Simulation summary

crystal & space group & case & observed & method & remark & result \\
\hline
Y$_{5}$N$_{4}$ & R$\bar{3}$m & - & - & vdW-DF3-opt2 & - & average volume per atom 16.5 A^3/atom \\
ZrSSe & P$\bar{3}$m1 & constrained to the PtSSe lattice & - & rVV10 & - & lowest zone-centre optic mode frequency (negative when imaginary) 67.22 cm⁻¹ \\
Zn3CdAl4As4O4 & P1 & - & - & HSE06 & - & frequency of the highest optical mode at Γ in the computed cell 666.9 cm⁻¹; E$_{mix}$ (ref. ZnAlAsO and CdAlAsO, both Pca21) 0.255 meV per atom \\
η-Sn$_{4}$Au & Ccce & +1.6% axial strain in the [100] direction & - & r2SCAN & without LO-TO splitting & highest optical phonon frequency at Γ 135 cm⁻¹ \\
Pb$_{2}$Y & Cmcm & - & - & r2SCAN+SOC & - & computed energy band gap 0.00 eV \\
InAl5AsSb5 & P3m1 & -1.5% biaxial strain in the (11-20) plane & - & PET-MAD-S 1.6 (machine-learned potential) & without LO-TO splitting & highest optical phonon frequency at Γ 362 cm⁻¹ \\
GaAuSe$_{2}$ & P4$_{2}$/m & ε$_{biax}$ = +2% in the (110) plane & - & WC & - & computed energy band gap 2.25 eV \\
Sc4YAl3N8 & R3m & - & - & r2SCAN & - & crystal density 4.520 g/cm³; average nearest-neighbour interatomic distance 2.177 Å; lattice constant a 3.111 Å; lattice constant c 60.73 Å; mean distance between the yttrium site and the 6 closest atoms 2.330 Å \\
CrNa$_{2}$OCl$_{5}$ & Cm & - & - & r2SCAN & doubtful & m$_{h}$* (harmonic average over directions) 3.111 mₑ \\
CdCa$_{2}$I$_{2}$Br$_{4}$ & C2/m & - & - & r2SCAN+D3(BJ) & - & conduction-band effective mass 0.43 mₑ \\
hexagonal-diamond germanium & - & - & highest zone-centre phonon = 299 cm⁻¹ (4-layer polytype, powder, Raman) & SevenNet-l3i5 (machine-learned potential) & without LO-TO splitting & highest optical phonon frequency at Γ 220 cm⁻¹ \\
CdInSbSe & R3m & - & - & SevenNet-l3i5 (machine-learned potential) & - & lowest zone-centre optic mode frequency (negative when imaginary) 31.99 cm⁻¹ \\
Na$_{2}$CsSbSeS$_{3}$ & Cm & - & - & r2SCAN & - & computed minimum vertical band gap 2.520 eV \\
MgZnSe2 & R3m & - & - & SevenNet-l3i5 (machine-learned potential) & - & lowest zone-centre optic mode frequency (negative when imaginary) 47.95 cm⁻¹ \\
Zn$_{7}$P & Fm$\bar{3}$m & constrained to the Cu$_{7}$P lattice & - & rev-vdW-DF2 & - & computed energy band gap 0.00 eV \\
BiInRb$_{2}$I$_{6}$ & R3 & external pressure of 3 GPa & - & HSE06 & without LO-TO splitting & highest optical phonon frequency at Γ 131 cm⁻¹ \\